Simulation summary

According to GGA-PBEsol, GeZr3O8 in I-42m has a volume per atom of 10.9 A^3/atom. When GeZr3O8 (I-42m) is measured, the volume is 10.91 Å³/atom (diffraction). According to GGA-PBEsol, cubic Cu3Sn in Pm-3m has a lowest zone-center optical phonon frequency (negative if imaginary) of 110.3 1/cm. At the optB88-vdW level, monoclinic Li2YRhO4 in P2/m shows a computed minimum direct band gap of 1.197 eV. According to HISS, Fe2CoPtNi2 in P4mm (-1.6% biaxial strain in the (110) plane) (remark: doubtful: it relaxed to a cell whose proportions differ from the given one's by over 8%) has a net spin moment of 1.80 μB per atom.